AMSET (on r2SCAN's bands) gives YIn3S6 [R3] an electron mobility (μ_e) of the cell's absorber of 157.2 cm² V⁻¹ s⁻¹ and a hole drift mobility in the PV cell of 9.9 cm² V⁻¹ s⁻¹.

As measured, CaH2 (Pnma) has a cohesive energy of 2.75 eV per atom. diffusion Monte Carlo on cohesion (with LDA's fixed nodes) gives cotunnite-type CaH2 [Pnma] a DMC cohesive energy of 2.85 eV/atom.

r2SCAN gives L21 TiCo₂Ge a volume per atom of 12.2 A^3/atom.

Experiment gives CuS2 (Pa-3) a bulk modulus of 99 GPa (powder, synchrotron X-ray diffraction in a diamond anvil cell to 29.6 GPa). r2SCAN+rVV10 gives orthorhombic CuS₂ [Pnnm] an incompressibility of 92 GPa.

r2SCAN predicts that a (11-21)-oriented trigonal Co₂Fe₇ surface [P-3m1] has a surface energy per unit area of 2.79 J/m2.

r2SCAN gives orthorhombic NiNbSi [Pnma] a magnetization M of 0.00 μ_B/atom.

HSE06 predicts that monoclinic C₄N₄S₃ [P2₁/m] has a theoretical bandgap of 3.06 eV.

r2SCAN+U gives rhombohedral Ni₅O₈ [R-3m] an incompressibility of 131 GPa.

PBEsol+DMFT at 600 K with a fixed double counting, paramagnetic predicts that MAX-phase GaMn₂C has an energy gap from paramagnetic DMFT of 0.0 eV, a max. local √⟨m_z²⟩ (DMFT) of 2.47 μB and a maximum persistent local moment μ_loc (one Cartesian component, paramagnetic DMFT) of 1.68 μB.

diffusion Monte Carlo on cohesion (with LDA's fixed nodes) gives NaScSi2O6 [C2/c] a DMC cohesive energy of 6.33 eV/atom.

r2SCAN gives triclinic Ti₈GeSi₇ [P-1] a volume per atom of 14.9 A^3/atom.

r2SCAN gives tetragonal AlIn₄Ti₅ [P4/mmm] (remark: the magnetic order is undecided) a maximum on-site magnetic moment of 0.90 μB, a μ_0M of 0.00 T, a magnitude of the spin polarization at the Fermi level of 0.00 % and an energy advantage of parallel spin alignment over the best alternative arrangement of -4 meV per magnetic atom.

In the lab, UO4H2 (Pbca) shows a volume of 12.59 Å³/atom (diffraction). r2SCAN+rVV10 gives orthorhombic UO₄H₂ [Pbca] a volume per atom of 12.2 A^3/atom.

r2SCAN gives Mn3Ga2Al [Cmmm] a maximum on-site magnetic moment of 3.37 μB, a μ_0M of 0.00 T, a magnitude of the spin polarization at the Fermi level of 0.00 % and an energy advantage of parallel spin alignment over the best alternative arrangement of -60 meV per magnetic atom.

r2SCAN predicts that tetragonal PdCrTi₂ [P4/mmm] has a formation energy from the elements of -0.31 eV/atom.

r2SCAN predicts that orthorhombic GaCo₆Mn₅ [Cmmm] has a formation energy from the elements of -0.15 eV/atom.

the RPA on a second structure type (on r2SCAN's orbitals) gives fluorite-type LaH₂ a ΔE_RPA (rutile − this phase) of 286 meV atom⁻¹ and a magnitude of the RPA total-energy difference relative to the rutile phase of 286 meV atom⁻¹.

HSE06 predicts that Dy3CrS6 [Pnnm] (remark: 4f moments left out; the magnetic order is undecided) has a magnetization M of 0.30 μ_B/atom.

r2SCAN predicts that tetragonal Pt₄NaSi₃ [P4/mmm] has a formation energy from the elements of -0.72 eV/atom.

r2SCAN+D4 predicts that tetragonal BiHf₂ [I4/mmm] has a volume per atom of 23.4 A^3/atom.

the RPA on formation and cohesion (on r2SCAN's orbitals) gives double perovskite MgLa₂GeO₆ a ΔE_f^RPA of -3.13 eV/atom.

r2SCAN, harmonic gives MgHgO2 [R-3m] a r2SCAN wavenumber of the lowest Γ-point optical phonon (negative when imaginary) of 135 cm⁻¹, a highest Γ-point phonon frequency without LO-TO splitting (r2SCAN) of 682 cm⁻¹, a DFT (r2SCAN) frequency of the lowest-lying period-doubling lattice mode (imaginary taken as negative) of 22 cm⁻¹, a most negative vibrational frequency with the r2SCAN meta-GGA (0 if all frequencies are real) of 0 cm⁻¹, a highest lattice vibrational frequency from the r2SCAN meta-GGA of 754 cm⁻¹ and an avg. phonon freq. (DFT, r2SCAN) of 320 cm⁻¹.

r2SCAN predicts that Zr4Cr4Si7 [I4/mmm] has an incompressibility of 135 GPa.

r2SCAN+rVV10 gives tetragonal SnHg₂SiAs₄ [I-4] a mass per unit volume of 6.79 g/cc, a signed distance to the hull of all other phases (positive above) of 28 meV atom⁻¹, a cohesive energy (E_coh) of 2.78 eV/atom and a N(E_F) of 0.00 per eV per atom.

G0W0 with the Bethe-Salpeter equation (from r2SCAN) gives triclinic C₂₂H₄O₂F₈ [P-1] a theoretical G0W0+BSE optical gap of 2.28 eV, a lowest G₀W₀-BSE excitation energy at Q = 0 of 2.37 eV, a theoretical exciton binding energy E_b accounted for in the optical band gap of 1.65 eV and an E_b (lowest singlet exciton, G0W0 QP levels) of 1.65 eV.

r2SCAN gives η-carbide Ni₆Mo₆C an incompressibility of 282 GPa.

r2SCAN gives NaAlPH [P3m1] a magnetization M of 0.00 μ_B/atom.

r2SCAN gives tetragonal Ga₅Mn₂Ti [I4/mmm] a modulus of elasticity in shear of 73 GPa and an elastic modulus (E) of 175 GPa.

HSE06 gives monoclinic Cd₃LiCsO₄ [Cm] a theoretical bandgap of 2.28 eV.

r2SCAN+rVV10 gives a (01-18)-oriented rhombohedral BiYTe₃ surface [R3m] a surface energy per unit area of 0.48 J/m2.

r2SCAN+U gives monoclinic Fe₅Ni₂Li₅O₁₂ [C2] an incompressibility of 153 GPa.

r2SCAN gives Ba4Mg(CN2)4F2 [I-4] a formation energy from the elements of -1.33 eV/atom.